Simulation summary

Task: estimate the mBJ result for trigonal AlGaBN$_{3}$ [P3m1, no. 156] (at 5 GPa) (remark: doubtful).
Answer: directionally averaged hole effective mass (harmonic mean) 0.668 m₀

Q: What does GGA-PBEsol give for Mg2ScPO2 [I4/mmm] (at 8 GPa)?
A: The cell volume per atom is 12.6 Å³ per atom.

Task: estimate the GGA-PBE result for hexagonal MoC [P6$_{3}$mc, no. 186].
Answer: cell volume per atom 12.1 Å³ per atom

Q: What does r2SCAN meta-GGA give for trigonal K$_{3}$As$_{5}$O$_{9}$ [P31m, no. 157]?
A: The wavenumber of the lowest-lying optical phonon at the Brillouin zone centre (negative if imaginary) is 13.11 cm⁻¹.

Task: estimate the r2SCAN meta-GGA result for orthorhombic Ta$_{3}$N$_{5}$ [Imm2, no. 44] (+1.5% biaxial strain in the (001) plane) (remark: doubtful).
Answer: average electron effective mass 0.51 m₀

Task: estimate the GGA-PBEsol result for hexagonal ordered InGa$_{0.5}$Al$_{0.5}$O$_{3}$ [P$\bar{6}$m2, no. 187].
Answer: VRH shear modulus G 83.27 GPa, polycrystalline Young's modulus (Hill) 218.2 GPa, single-crystal elastic constant C11 289.3 GPa, single-crystal elastic constant C12 152.4 GPa and single-crystal elastic constant C13 135.9 GPa

Task: estimate the r2SCAN meta-GGA result for berlinite AlPO$_{4}$ [P3$_{1}$21, no. 152] (remark: doubtful: it includes the strain energy of another functional's geometry).
Answer: formation energy per atom -2.85 eV/atom
Experimentally, it has a formation enthalpy of -1734 kJ/mol, or -2.995 eV/atom (298.15 K, HF solution calorimetry of Juza et al.).

Q: What does GFN1-xTB (tight binding) give for InAlP2 [P3m1]?
A: The cell volume per atom is 23.9 Å³ per atom.

Task: estimate the GGA-PBE result for orthorhombic VTaSe$_{5}$ [Pmn2$_{1}$, no. 31] (remark: doubtful).
Answer: average electron effective mass 1.53 m₀

Q: What does GGA-PBE give for rock-salt LiCl [Fm$\bar{3}$m, no. 225] (+2% uniaxial strain along [111])?
A: The wavenumber of the lowest-lying optical phonon at the Brillouin zone centre (negative if imaginary) is 166.1 cm⁻¹.

Task: estimate the GGA-PBEsol result for monoclinic WO$_{3}$ [P2$_{1}$/c, no. 14] (+1.6% biaxial strain in the (001) plane, other dimensions held).
Answer: elastic strain energy 3.084 meV per atom and mean in-plane stress σ$_{∥}$ (positive = tensile) 3.168 GPa

Task: estimate the optB88-vdW result for orthorhombic NiFeZnO$_{4}$ [Imma, no. 74] (remark: doubtful: it includes the strain energy of another functional's geometry).
Answer: formation energy per atom -1.48 eV/atom